hexagonal Sr3Ca3As4P2 (P-62m, No. 189) | DFT (PBEsol) | volume: 27 Å³ per atom
BaMg2AgSi (I4mm) | DFT (PBEsol) | volume: 24 Å³ per atom
cubic TiRhAs (F-43m, No. 216) | DFT (r2SCAN) | volume: 17 Å³ per atom [lab value: TiRhAs (Pnma): volume = 14.88 Å³/atom (diffraction)]
cubic Mg6Bi2N (Fm-3m, No. 225) | DFT-LDA | volume: 20 Å³ per atom
AlInGa6As2Sb6 (Cm) | DFT (PBEsol) | volume: 28 Å³ per atom
rhombohedral Nb2W5 (R-3m, No. 166) | r2SCAN+SOC | volume: 16 Å³ per atom
hexagonal TiPtIn (P-62m, No. 189) | DFT (PBEsol) | volume: 17 Å³ per atom
MgSO4 (I-4) | PET-OMAD-S (machine-learned potential) | volume: 17 Å³ per atom [lab value: MgSO4 (Pnma): volume = 11.35 Å³/atom (diffraction)]
Ga2ScAl3N4P2 (Cm) | PET-OMAD-S (machine-learned potential) | volume: 14 Å³ per atom
monoclinic Zr2N2AtI (C2/c, No. 15) | rev-vdW-DF2 | volume: 25 Å³ per atom
V3Cr3Pd2 (R32) | DFT (PBEsol) | volume: 13 Å³ per atom
tetragonal Cu2InFeSe4 (I-42m, No. 121) | DFT (PBEsol) | volume: 22 Å³ per atom